Calculated properties

ferroelectric LiTaO3 in R3c, +2.4% biaxial strain in the (11-20) plane; DFT-LDA; energy relative to the unstrained cell 10.98 meV/atom; mean in-plane stress, positive in tension 6.923 GPa
L12 YPt3 in Pm-3m; PET-OMat-S (machine-learned potential); volume 17.5 Å³/atom; vs measured: volume 16.93 Å³/atom (diffraction)
SnVSe₄, sheet; DFT (PBE) (remark: doubtful); spin polarisation near the Fermi level 50.83 %; largest spin moment on one atom 0.852 μB
MgFe3Si2O8 in C2/m; DFT (r2SCAN); largest spin moment on one atom 3.620 μB
Tl₃SbO₃ in #160; MACE-MPA-0 (machine-learned potential) (remark: without LO-TO splitting); top optical phonon 565 cm-1
HfZrNb2O8 in Pmm2; PW91 (remark: doubtful: the average over energy may be far from the value at the Fermi level itself, and can even change the other way); density of states within about 0.4 eV of the Fermi level 0.494 states/eV per atom
VTaC₂ in #123; PET-OMat-S (machine-learned potential); elastic constant C44 157.7 GPa; Poisson's ratio (Hill average) 0.238; longitudinal speed of sound in a polycrystal 7.322 km/s; transverse speed of sound in a polycrystal 4.295 km/s; elastic Debye temperature 651.6 K
Al₆EuLi₆ in #12; PBE+U; volume 18.1 Å³/atom